First-principles data

| compound | space group | case | functional | remark | result | expt. |
|---|---|---|---|---|---|---|
| ε-Cu3Sn | Pmmn | +2.4% shear strain between [100] and [010] | DFT (r2SCAN) | - | mean nearest-neighbour distance 2.606 Å; min. Sn–1NN distance 2.682 Å; longest center-to-vertex distance in the Sn coordination polyhedron 2.766 Å | - |
| orthorhombic HfVN₂ | Pmmn, orthorhombic | - | PET-OMat-S (machine-learned potential) | not the ground state | mean atomic volume 10.4 Å³/atom | - |
| monoclinic C₆H₁₀Te₆ | C2, monoclinic | at 6 gigapascals | HSE06+D3(BJ) | - | mean atomic volume 12.4 Å³/atom | - |
| monoclinic InSiTe₃ | C2/m, monoclinic | - | rev-vdW-DF2 | - | formation energy from the elements -0.18 eV atom⁻¹ | - |
| cubic CaCd | Fd3̄m, cubic | - | DFT (LDA) | - | computed band gap 0.00 eV | - |
| rhombohedral LaTlSeTe | R3m, rhombohedral | - | DFT-PBEsol | without LO-TO splitting | highest-frequency Γ mode without LO–TO splitting 146 1/cm | - |
| trigonal PdAuSb₂ | P3̄m1, trigonal | at 2 gigapascals | PBEsol+DMFT | - | maximum long-time d-shell magnetic moment in the paramagnetic phase 0.013 μB; largest instantaneous d-shell moment m_inst 0.723 μB; quasiparticle mass renormalisation 1.006 | - |
| B2PAs | R3m | +2.4% biaxial strain in the (10-10) plane, other dimensions held | hybrid DFT (HSE06) | - | effective mass of electrons 0.29 mₑ | - |
| C10H8Br2Fe | P21 | at 1 GPa | PET-OMat-S+D3(BJ) (machine-learned potential) | without LO-TO splitting | highest-frequency Γ mode without LO–TO splitting 3202 1/cm | C10H8Br2Fe (P21) at ambient pressure: highest zone-centre phonon = 3110 cm⁻¹ (powder, 295 K, FTIR in KBr pellet) |
| Ta2WSi2C5 | P3m1 | - | PET-OMat-S (machine-learned potential) | - | isotropic shear modulus μ (Hill approximation) 69.54 GPa; Young's modulus (Voigt–Reuss–Hill average) 187.2 GPa; C11 315.0 GPa; C12 125.9 GPa; C13 138.7 GPa; C33 405.6 GPa | - |
| trigonal Cu₅Co₇ | P3m1, trigonal | - | DFT-PBEsol | doubtful | c lattice constant 24.58 Å | - |
| orthorhombic PdAu₅Ag₄ | Cmmm, orthorhombic | - | DFT (r2SCAN) | - | mean nearest-neighbour distance 2.870 Å; unit cell dimension a 4.076 Å; b-axis lattice constant 20.55 Å; c lattice constant 4.082 Å; average Ag-site bond length (12 nearest neighbors) 2.884 Å | - |
| rhombohedral Pt₂Cu₃ | R3̄m, rhombohedral | lattice parameters set to Co₂Cu₃ values | DFT (r2SCAN) | - | average DOS within approximately ±0.2 eV of the Fermi level 0.329 states/eV per atom | - |
| orthorhombic Ca₂VO₄ | Pbam, orthorhombic | non-spin-polarized | DFT-PBEsol | - | computed band gap 0.00 eV | - |
| triclinic C₆H₂B₂Cl₂O₄ | P1̄, triclinic | - | rVV10 | - | mean atomic volume 12.6 Å³/atom | volume = 13.04 Å³/atom (100 K, diffraction) |
| NbMoSe4 | P-3m1 | +1.5% uniaxial strain along [11-20] | HSE06+D3(BJ) | - | average DOS within approximately ±0.4 eV of the Fermi level 0.301 states/eV per atom | - |
| rhombohedral CdCN₂ | R3̄m, rhombohedral | (0001) plane strained biaxially by -1.6% | vdW-DF3-opt1 | doubtful | direction-averaged hole mass mh (harmonic mean) 0.791 mₑ | - |
| monoclinic CrRu₂Rh₆ | C2/m, monoclinic | - | DFT-PBEsol | - | θD^el 503.0 K | - |
| rhombohedral BaBi₂HfO₆ | R3, rhombohedral | - | hybrid DFT (HSE06) | - | computed smallest direct gap 4.184 eV; direction-averaged hole mass mh (harmonic mean) 1.950 mₑ | - |
| TiVIr6 | P-6m2 | - | TPSS | - | average DOS within approximately ±0.2 eV of the Fermi level 0.577 states/eV per atom | - |
| tetragonal Al₇PSb₆ | I4̄m2, tetragonal | +0.5% axial strain in the [100] direction | hybrid DFT (HSE06) | - | c lattice constant 42.35 Å; density 4.027 g/cc; mean nearest-neighbour distance 2.617 Å; min. P–1NN distance 2.474 Å; longest center-to-vertex distance in the P coordination polyhedron 2.480 Å; average strain perpendicular to the loading direction -0.126 % | - |
| monoclinic Mn₃Au₁₁ | C2/m, monoclinic | - | PBEsol+DMFT | - | maximum long-time d-shell magnetic moment in the paramagnetic phase 3.898 μB; largest instantaneous d-shell moment m_inst 3.982 μB | - |
| hexagonal HgSnSeTe | P6₃mc, hexagonal | - | rev-vdW-DF2 | - | mean atomic volume 33.7 Å³/atom | - |
| HfCoPdIn | F-43m | - | DFT (LDA) | doubtful | spin polarisation near the Fermi level -9.39 %; maximum site-projected spin moment 0.479 μB | - |
| tetragonal Pd₄NiAgIn₆ | I4/mmm, tetragonal | - | HSEsol | - | average DOS within approximately ±0.4 eV of the Fermi level 0.225 states/eV per atom | - |
| tetragonal Zr₄PtIn₂Ga | I4/mmm, tetragonal | - | DFT-PBEsol | - | average DOS within approximately ±0.4 eV of the Fermi level 0.696 states/eV per atom | - |
| Ru6Cd5P | Immm | on the lattice of Ru6In5P | DFT (r2SCAN) | - | average DOS within approximately ±0.4 eV of the Fermi level 1.003 states/eV per atom | - |
| Sc2NbVO8 | Amm2 | - | HSE06+BSE | - | binding energy of the lowest zero-momentum exciton 1.329 eV; EX (lowest bright state) 3.706 eV; refractive index at λ = 589 nm from the Bethe–Salpeter equation 2.151 | - |
| tetragonal La₂RhPt₃Ge₄ | P4̄m2, tetragonal | - | DFT (r2SCAN) | doubtful | average DOS within approximately ±0.2 eV of the Fermi level 0.551 states/eV per atom | - |
| rhombohedral SrBi₂S₄ | R3̄m, rhombohedral | - | r²SCAN+D4 | - | effective mass of electrons 0.31 mₑ | - |
| Ni9Cd3CN2 | P-3m1 | - | DFT-PBEsol | - | formation energy from the elements -0.12 eV atom⁻¹ | - |
| tetragonal PbHg₄S₅ | I4̄m2, tetragonal | - | DFT-PBEsol | - | mean atomic volume 27.2 Å³/atom | - |